First-principles data

| Crystal | Symmetry | expt. | Functional | Remark | Result |
|---|---|---|---|---|---|
| GaPd2 | Pnma, #62 | formation enthalpy = -193.2 kJ/mol, or -0.6675 eV/atom (powder, direct synthesis calorimetry) | BLYP | - | enthalpy of formation -0.54 eV/atom |
| gamma-CuBr | - | zone-centre TO phonon = 125 cm⁻¹ (zincblende) | PBE0 | - | zone-center TO phonon frequency 126 1/cm |
| tetragonal GaAgS2 | - | bulk modulus = 66.8 GPa | PBE0 | - | bulk elastic modulus 66 GPa |
| hcp Ho | - | volume = 31.12 Å³/atom (diffraction) | optB86b-vdW | - | volume per atom 30.0 Å³/atom |
| orthorhombic GaNdO3 | - | Debye temperature = 514.2 K (77 K, from elastic constants, ultrasonic elastic constants) | vdW-DF-cx | - | longitudinal sound speed c_l 6.20 km/s; v_T 3.32 km/s; Debye temperature T_D 486 K |
| NaCl-type KI | - | static permittivity = 4.94 (cubic, at 2 MHz) | BLYP | - | low-frequency dielectric constant 6.5 |
| CsCeCdSe3 | Cmcm | band gap = 2.4 eV (orthorhombic) | r2SCAN+rVV10 | - | computed minimum direct band gap 1.09 eV |
| rock-salt EuSe | Fm-3m, #225 | ordered moment = 6.96 μB (NaCl type, for Eu, extrapolated to 0 K) | HSE06+D3 | - | site-resolved spin magnetic moment of Eu 6.90 μ_B |
| α′-V2NaO5 | - | - | revPBE+D3 | of the electrons alone, at long wavelengths | refractive index (RI) 2.72; birefringence 1.34 |
| L21 GaVCo2 | - | - | BLYP | - | site-resolved spin magnetic moment of Co 0.94 μ_B; site-resolved spin magnetic moment of V 0.19 μ_B |
| Cs | Im-3m, #229 | a = 6.06 Å (bcc) | BEEF-vdW | - | a 6.261 angstrom |
| Pb4V2O21Se6 | Fdd2, #43 | - | PBEsol | - | enthalpy of formation -1.30 eV/atom |
| MgTa2O6 | P42/mnm | - | B3LYP | - | high-frequency relative permittivity 4.41 |
| MnPS3 | C2/m, #12 | - | LDA | - | enthalpy of formation -0.36 eV/atom |
| ThCr2Si2-type Pd2BaAs2 | I4/mmm, #139 | Pd2BaAs2 (ThCr2Si2-type tetragonal, I4/mmm): Debye temperature = 137 K (single crystal, calorimetric, specific heat) | BEEF-vdW | - | longitudinal sound speed c_l 3.80 km/s; v_T 2.05 km/s; Debye temperature T_D 241 K |
| reedmergnerite (NaSi3BO8) | - | - | r2SCAN0 | - | computed bandgap energy 8.40 eV |